Computed values

compound & symmetry & theory & V/N [Å3/atom] & lab value \\
\hline
demicheleite-(Cl) (bismuth sulfochloride) & Pnma & vdW-DF3-opt2 & 26 & volume 25.79 Å³/atom (diffraction) \\
Ca2InCr3O8 & R-3m & r2SCAN+U & 12 & - \\
NaZn$_{4}$Sb$_{3}$ & P6$_{3}$/mmc & DFT-r2SCAN & 25 & volume 24.94 Å³/atom (295 K, diffraction) \\
Cs$_{2}$CuHgF$_{6}$ & I4/mmm & DFT-r2SCAN & 18 & - \\